First-principles data

formula	symmetry	case	experiment	method	result
NaSi2	P4132	-	-	PET-OMat-S (machine-learned potential)	frequency of the lowest Γ-point optical mode (negative values denote imaginary frequencies) 85.58 1/cm
TaMo	Pm-3m	+1% biaxial strain in the (111) plane	-	DFT-PBE	frequency of the lowest Γ-point optical mode (negative values denote imaginary frequencies) 215.2 1/cm
tetragonal HfO₂	P4₂/nmc	-	HfO2 (phase not stated): electronic permittivity 4 (refractive index squared), refractive index 1.95 (infrared)	DFT-r2SCAN	frequency of the lowest Γ-point optical mode (negative values denote imaginary frequencies) 57.93 1/cm; relative permittivity εr (electronic contribution, averaged over directions) 4.728; n∞ (orientational average) 2.174; optical birefringence (extraordinary minus ordinary) -0.111
willemite-II Si3N4	I-43d	at 4 GPa	Si3N4 (P63/m) at ambient pressure: electronic permittivity 4	DFT-PBEsol	frequency of the lowest Γ-point optical mode (negative values denote imaginary frequencies) 271.4 1/cm; relative permittivity εr (electronic contribution, averaged over directions) 4.710
monoclinic ordered Ga₀.₇₅Al₀.₂₅Sb₀.₂₅As₀.₇₅	Pm	-	-	GFN1-xTB (tight binding)	frequency of the lowest Γ-point optical mode (negative values denote imaginary frequencies) 33.19 1/cm
trigonal Ga₂ScN₃	P3m1	-	-	DFT-PBEsol	frequency of the lowest Γ-point optical mode (negative values denote imaginary frequencies) 97.69 1/cm; relative permittivity εr (electronic contribution, averaged over directions) 6.514
orthorhombic ZnInAlO₄	Imma	-	-	DFT-PBEsol	frequency of the lowest Γ-point optical mode (negative values denote imaginary frequencies) 97.85 1/cm; relative permittivity εr (electronic contribution, averaged over directions) 4.128; n∞ (orientational average) 2.032
cubic Cs₂AgBiCl₆	Fm3̄m	using the Cs₂AgInCl₆ cell parameters	-	DFT-PBE	frequency of the lowest Γ-point optical mode (negative values denote imaginary frequencies) -28.91 1/cm
cubic AlP	Pa3̄	-	-	PET-OMat-S (machine-learned potential)	frequency of the lowest Γ-point optical mode (negative values denote imaginary frequencies) 130.6 1/cm
MoAg	R-3m	-	-	DFT-PBEsol	frequency of the lowest Γ-point optical mode (negative values denote imaginary frequencies) 95.88 1/cm
trigonal Li₂HfN₂	P3̄m1	-	-	DFT-PBE	frequency of the lowest Γ-point optical mode (negative values denote imaginary frequencies) 188.9 1/cm; relative permittivity εr (electronic contribution, averaged over directions) 7.079; n∞ (orientational average) 2.661
monoclinic Y₂In₃BN₆	Cm	-	-	PET-MAD-S 1.6 (machine-learned potential)	frequency of the lowest Γ-point optical mode (negative values denote imaginary frequencies) -598.8 1/cm
beta-SiC	-	-1% (111) biaxial strain	-	PET-OMat-S (machine-learned potential)	frequency of the lowest Γ-point optical mode (negative values denote imaginary frequencies) 787.3 1/cm
monoclinic Ag₅CuSn₂	P2₁/m	-	-	PET-OMat-S (machine-learned potential)	frequency of the lowest Γ-point optical mode (negative values denote imaginary frequencies) 16.74 1/cm
rhombohedral KYO₂	R3̄m	-	-	DFT-PBE	frequency of the lowest Γ-point optical mode (negative values denote imaginary frequencies) 100.6 1/cm; relative permittivity εr (electronic contribution, averaged over directions) 3.557; n∞ (orientational average) 1.886; optical birefringence (extraordinary minus ordinary) -0.148
orthorhombic SnSi₂Ge₃	Imm2	+1.2% (001) biaxial strain	-	MACE-MPA-0 (machine-learned potential)	frequency of the lowest Γ-point optical mode (negative values denote imaginary frequencies) 75.56 1/cm